Within PET-MAD-S 1.6 (machine-learned potential), V3 Zr1 (Fm-3m, no. 225) is found to have a shear modulus (VRH average) of 11.44 GPa, a polycrystalline Young's modulus (Hill) of 33.25 GPa, an elastic modulus C11 of 143.3 GPa, an elastic modulus C12 of 106.7 GPa, an elastic modulus C44 of 8.28 GPa and a VRH Poisson's ratio of 0.453. Ge1 O8 Si1 Sn2 (Cmmm, no. 65) was studied in PET-OMAD-S (machine-learned potential), where its shear modulus (VRH average) equals 115.4 GPa, its polycrystalline Young's modulus (Hill) equals 294.9 GPa, its VRH Poisson's ratio equals 0.278, its polycrystalline longitudinal elastic wave velocity vl equals 7.752 km/s, its shear sound speed (polycrystalline) equals 4.302 km/s and its θD^el equals 654.8 K. Within PET-OMAD-S (machine-learned potential), Ti2TaCN2 (Imm2) is found to have a shear modulus (VRH average) of 164.5 GPa, a polycrystalline Young's modulus (Hill) of 408.2 GPa, a VRH Poisson's ratio of 0.241, a polycrystalline longitudinal elastic wave velocity vl of 7.383 km/s, a shear sound speed (polycrystalline) of 4.314 km/s and a θD^el of 663.0 K. Within DFT-PBEsol, As2 Ba1 P1 (C2/m, no. 12) is found to have a shear modulus (VRH average) of 23.19 GPa, a polycrystalline Young's modulus (Hill) of 58.95 GPa, a VRH Poisson's ratio of 0.271, a polycrystalline longitudinal elastic wave velocity vl of 3.802 km/s and a shear sound speed (polycrystalline) of 2.131 km/s. Within PBEsol+SOC, H6 Os1 Th1 (R-3m, no. 166) is found to have a shear modulus (VRH average) of 64.15 GPa, a polycrystalline Young's modulus (Hill) of 161.1 GPa, an elastic modulus C11 of 232.6 GPa, an elastic modulus C12 of 68.11 GPa and an elastic modulus C13 of 64.25 GPa. CdAgPt2In2 (P-4m2) was studied in PET-OMAD-S (machine-learned potential), where its shear modulus (VRH average) equals 10.72 GPa, its polycrystalline Young's modulus (Hill) equals 31.06 GPa, its elastic modulus C11 equals 116.1 GPa, its elastic modulus C12 equals 95.21 GPa, its elastic modulus C13 equals 94.85 GPa and its elastic modulus C33 equals 116.2 GPa. Pt1 Ti1 Zn1 (Cmcm, no. 63) was studied in SevenNet-l3i5 (machine-learned potential), where its shear modulus (VRH average) equals 37.54 GPa, its polycrystalline Young's modulus (Hill) equals 103.3 GPa, its VRH Poisson's ratio equals 0.376, its polycrystalline longitudinal elastic wave velocity vl equals 4.167 km/s, its shear sound speed (polycrystalline) equals 1.860 km/s and its θD^el equals 249.4 K. Within SevenNet-l3i5 (machine-learned potential), Ge2 Mn3 Sn1 (P6/mmm, no. 191) is found to have a shear modulus (VRH average) of 57.29 GPa, a polycrystalline Young's modulus (Hill) of 139.1 GPa, an elastic modulus C11 of 139.0 GPa, an elastic modulus C12 of 27.37 GPa, an elastic modulus C13 of 54.54 GPa and an elastic modulus C33 of 203.2 GPa. C2 Si2 Ta3 V1 (Pm, no. 6) was studied in DFT-PBEsol, where its shear modulus (VRH average) equals 91.45 GPa, its polycrystalline Young's modulus (Hill) equals 239.4 GPa, its VRH Poisson's ratio equals 0.309, its polycrystalline longitudinal elastic wave velocity vl equals 5.548 km/s, its shear sound speed (polycrystalline) equals 2.918 km/s and its θD^el equals 412.9 K. Within SevenNet-0 (machine-learned potential), SrAuSi2P3 (P21/m) is found to have a shear modulus (VRH average) of 7.68 GPa, a polycrystalline Young's modulus (Hill) of 21.51 GPa, a maximum zone-centre phonon frequency ω_max of the modelled cell of 482.4 cm-1, a VRH Poisson's ratio of 0.401, a polycrystalline longitudinal elastic wave velocity vl of 3.222 km/s and a shear sound speed (polycrystalline) of 1.311 km/s. Within PET-MAD-S 1.6 (machine-learned potential), Bi2 Br1 S4 Sc1 (C2/m, no. 12) is found to have a shear modulus (VRH average) of 21.55 GPa, a polycrystalline Young's modulus (Hill) of 52.53 GPa, a VRH Poisson's ratio of 0.219, a polycrystalline longitudinal elastic wave velocity vl of 3.277 km/s, a shear sound speed (polycrystalline) of 1.966 km/s and a θD^el of 221.5 K. Within PET-OMat-S (machine-learned potential), Fe6 Ni1 Pd1 Pt4 (I4/mmm, no. 139) is found to have a shear modulus (VRH average) of 84.51 GPa, a polycrystalline Young's modulus (Hill) of 214.9 GPa, a maximum zone-centre phonon frequency ω_max of the modelled cell of 249.5 cm-1, a mixing energy relative to Fe3Pt2Pd and Fe3Pt2Ni in the P4/mmm structure of 4.394 meV per atom, a VRH Poisson's ratio of 0.272 and a polycrystalline longitudinal elastic wave velocity vl of 4.537 km/s. Within DFT (r2SCAN), Al3 Mn2 Os1 (P4/mmm, no. 123) (remark: doubtful) is found to have a shear modulus (VRH average) of 90.71 GPa, a polycrystalline Young's modulus (Hill) of 223.6 GPa, an elastic modulus C11 of 214.3 GPa, an elastic modulus C12 of 118.2 GPa, an elastic modulus C13 of 88.05 GPa and an elastic modulus C33 of 235.8 GPa. Within SevenNet-0 (machine-learned potential), Ca2 Mg1 Te3 (P-3m1, no. 164) is found to have a shear modulus (VRH average) of 19.91 GPa, a polycrystalline Young's modulus (Hill) of 51.50 GPa, an elastic modulus C11 of 66.85 GPa, an elastic modulus C12 of 29.32 GPa, an elastic modulus C13 of 29.31 GPa and an elastic modulus C33 of 64.38 GPa. Within PET-OMat-S (machine-learned potential), Rb6H4IBr (C2/m) is found to have a shear modulus (VRH average) of 6.59 GPa, a polycrystalline Young's modulus (Hill) of 16.20 GPa, a VRH Poisson's ratio of 0.230, a polycrystalline longitudinal elastic wave velocity vl of 2.543 km/s, a shear sound speed (polycrystalline) of 1.506 km/s and a θD^el of 152.6 K. Within vdW-DF2, NaAlP2Se3S3 (P1) is found to have a shear modulus (VRH average) of 12.33 GPa, a polycrystalline Young's modulus (Hill) of 31.54 GPa, a maximum zone-centre phonon frequency ω_max of the modelled cell of 477.1 cm-1 and a VRH Poisson's ratio of 0.279. Cu1 Ga1 Ni2 (I4/mmm, no. 139) was studied in PET-OMat-S (machine-learned potential), where its shear modulus (VRH average) equals 69.41 GPa, its polycrystalline Young's modulus (Hill) equals 182.9 GPa, its elastic modulus C11 equals 240.8 GPa, its elastic modulus C12 equals 116.6 GPa, its elastic modulus C13 equals 145.8 GPa and its elastic modulus C33 equals 207.0 GPa. Mg5 Pd1 (P4/mmm, no. 123) was studied in EAM (force field) (remark: doubtful: it relaxed to a cell whose proportions differ from the given one's by over 8%), where its shear modulus (VRH average) equals 19.42 GPa, its polycrystalline Young's modulus (Hill) equals 50.86 GPa, its elastic modulus C11 equals 84.26 GPa, its elastic modulus C12 equals 14.79 GPa, its elastic modulus C13 equals 35.96 GPa and its elastic modulus C33 equals 58.83 GPa. Within WC, Br2 Cl4 Cs2 Se1 (I4/mmm, no. 139) is found to have a shear modulus (VRH average) of 7.96 GPa, a polycrystalline Young's modulus (Hill) of 19.80 GPa, an elastic modulus C11 of 24.43 GPa, an elastic modulus C12 of 6.20 GPa and an elastic modulus C13 of 8.95 GPa. Measurements on AgCl (Fm-3m) find a shear modulus of 8.1 GPa (rocksalt), a Young's modulus of 20 GPa, a C11 of 60.1 GPa (NaCl type, single crystal, 298 K), a C12 of 36.46 GPa (single crystal, 300 K), a C44 of 6.22 GPa (cubic, single crystal, 298 K) and a Poisson's ratio of 0.41 (cerargyrite). Within PET-OMAD-S (machine-learned potential), rock-salt silver monochloride (Fm-3m, no. 225) is found to have a shear modulus (VRH average) of 7.98 GPa, a polycrystalline Young's modulus (Hill) of 22.80 GPa, an elastic modulus C11 of 75.25 GPa, an elastic modulus C12 of 42.50 GPa, an elastic modulus C44 of 4.71 GPa and a VRH Poisson's ratio of 0.429. Within DFT-PBEsol, Sr2K2AsPO8 (Amm2) is found to have a shear modulus (VRH average) of 34.73 GPa, a polycrystalline Young's modulus (Hill) of 88.57 GPa, a VRH Poisson's ratio of 0.275, a polycrystalline longitudinal elastic wave velocity vl of 5.490 km/s and a shear sound speed (polycrystalline) of 3.059 km/s. ZrRu2Zn (P4/mmm) was studied in SevenNet-0 (machine-learned potential), where its shear modulus (VRH average) equals 32.08 GPa, its polycrystalline Young's modulus (Hill) equals 90.06 GPa, its elastic modulus C11 equals 200.1 GPa, its elastic modulus C12 equals 130.8 GPa, its elastic modulus C13 equals 131.8 GPa and its elastic modulus C33 equals 214.3 GPa. Within PET-OMat-S (machine-learned potential), In2BNSb2 (Cm) is found to have a shear modulus (VRH average) of 23.61 GPa, a polycrystalline Young's modulus (Hill) of 62.39 GPa, a VRH Poisson's ratio of 0.321, a polycrystalline longitudinal elastic wave velocity vl of 3.825 km/s, a shear sound speed (polycrystalline) of 1.963 km/s and a θD^el of 231.9 K. B4 In2 P3 Sb3 (P3m1, no. 156) was studied in PET-OMAD-S (machine-learned potential), where its shear modulus (VRH average) equals 49.03 GPa, its polycrystalline Young's modulus (Hill) equals 123.8 GPa, its elastic modulus C11 equals 148.1 GPa, its elastic modulus C12 equals 51.69 GPa, its elastic modulus C13 equals 45.31 GPa and its elastic modulus C33 equals 206.3 GPa.